Computed values

ordered PbS0.2Te0.8 (space group Imm2) by MACE-MPA-0 (machine-learned potential) -> bulk elastic modulus 34 GPa
C8H14O4 (space group P1) by SOGGA11 (remark: doubtful) -> harmonic average of the effective mass of holes over crystal directions 6.750 mₑ
TiMo intermetallic (space group P4/nmm), on the lattice of MoW by TM -> calculated band gap 0.00 eV
Sn2Te3 (space group P1) by HLE16 -> calculated Eg (direct) 0.960 eV
Ga4Al2As3Bi3 (space group P3m1), on the lattice of Ga4Al2As3Sb3 by r²SCAN -> G_VRH 33.99 GPa, polycrystalline Young's modulus (Hill) 87.34 GPa, elastic constant C11 119.6 GPa, elastic constant C12 44.06 GPa, elastic constant C13 37.43 GPa, elastic constant C33 131.8 GPa
TaMoCo5Ni intermetallic (space group P4/mmm) by r2SCAN+rVV10 -> formation enthalpy -0.01 eV/atom
NbRu5NiAl5 intermetallic (space group I-4m2) by MS0 -> mean atomic volume 13.4 Å3/atom
manganese iron cobalt germanide (MnFe5CoGe) (space group P2/m) by PBEsol+DMFT -> max. long-lived d moment (PM state) 2.978 Bohr magnetons, largest equal-time local magnetic moment of any d shell 3.282 Bohr magnetons
niobium molybdenum oxide (Nb2MoO8) (space group Cmm2), at 2.5 GPa by GLLB-SC -> harmonic average of the effective mass of holes over crystal directions 2.682 mₑ
vanadium disilicide (space group I4/mmm) by r²SCAN -> bulk elastic modulus 186 GPa; vs measured: VSi2 (P6222): bulk modulus 167.2 GPa (single crystal, Hill average of measured single-crystal elastic constants)
Al5SeP4 (space group R-3m) by PBEsol -> mean density of states in a window of roughly ±0.2 eV centred on EF 0.158 states/eV per atom
UCd2O5 (space group C2/c) by PBEsol -> lowest q = 0 optical phonon frequency ν_opt (minus sign if imaginary) 33.91 cm^-1, mean clamped-ion dielectric constant 4.990, long-wavelength index of refraction (isotropic average) 2.234
molybdenum zirconium niobium nitride (MoZrNbN2) (space group R3m), on the lattice of HfZrNbN2 by PBEsol -> mean density of states in a window of roughly ±0.2 eV centred on EF 0.459 states/eV per atom
Ti3Ru2Cu (space group I4/mmm), I4/mmm order with 67% unlike pairs by PBEsol -> mean atomic volume 14.1 Å3/atom
ZrSnS2Se2 (space group P3m1), +1.2% biaxial strain in the (0001) plane by r2SCAN+D3(BJ) -> me* 0.46 mₑ
CH3F2NOS (space group P-1), at 0.5 GPa by r2SCAN+D4 (remark: doubtful) -> harmonic average of the effective mass of holes over crystal directions 6.552 mₑ